With MACE-MPA-0 (machine-learned potential), we obtain for HfGe$_{2}$SiO$_{8}$ (space group C222) an atomic volume of 11.1 Å3/atom.
With rigid-ion Morse (force field), we obtain for ordered Mg$_{0.5}$Zn$_{0.5}$O (space group Ima2) an atomic volume of 12.4 Å3/atom.
Calculations on Ba$_{2}$TiVO$_{6}$ (space group P4/mmm) (uniaxially strained by +1% along [001]) with DFT (r2SCAN) yield an atomic volume of 12.5 Å3/atom.
Calculations on TiTaNb$_{5}$Ru$_{7}$ (space group Amm2) with PET-MAD-S 1.6 (machine-learned potential) yield an atomic volume of 15.7 Å3/atom.
With PBE+D3(BJ), we obtain for orthorhombic Ru2ClBr5 (space group Amm2, no. 38) (ε_[100] = -0.5%, uniaxial) an atomic volume of 25.3 Å3/atom.
With PET-OMat-S (machine-learned potential), we obtain for AuAgPd$_{2}$In$_{2}$ (space group P$\bar{6}$m2) an atomic volume of 18.3 Å3/atom.
Calculations on Sr$_{2}$TiRuO$_{6}$ (space group P4/mmm) ((001)-plane biaxial strain: +3%) with PET-OMat-S (machine-learned potential) yield an atomic volume of 12.8 Å3/atom.
Calculations on ZnS (space group P3m1) (+2.4% biaxial strain in the (0001) plane) with DFT-PBE yield an atomic volume of 20.9 Å3/atom. In the lab, unstrained ZnS (8-layer polytype, P63mc) shows a volume of 19.71 Å³/atom (diffraction).